In4NAs3 (No. 156), external pressure of 1.5 GPa by LDA => volume 23.8 Å3/atom
BaSr2CaTe4 (No. 65) by r2SCAN => volume 37.8 Å3/atom
GaAl2PAs2 (No. 156), external pressure of 2 GPa by PET-OMAD-S (machine-learned potential) => volume 21.4 Å3/atom
Ca8Cd3Ag (No. 89) by r2SCAN => volume 33.2 Å3/atom
Mg3SSeTe (No. 8) by r2SCAN => volume 27.2 Å3/atom
ZnCd3At8 (No. 164) by HSE06+D3 => volume 38.8 Å3/atom
cadmium sulphate (CdSO4) (No. 63) by LDA => volume 12.6 Å3/atom; vs measured: CdSO4 (Pmn21): volume = 12.12 Å³/atom (diffraction)
Nb3Hg (No. 223) by PBEsol => volume 17.9 Å3/atom